When RbUO3 (Pm-3m) is measured, the ordered moment is 0.2 μB (for U, low-temperature neutron powder diffraction). Calculations on perovskite RbUO<sub>3</sub> with r2SCAN yield a largest atomic spin magnetic moment of 1.086 μB.
Calculations on Re substituting for Ge in β-Ge3N4 in P63/m (1 in 18) with r2SCAN (remark: doubtful: two programs disagree under PBEsol) yield a largest atomic spin magnetic moment of 0.454 μB.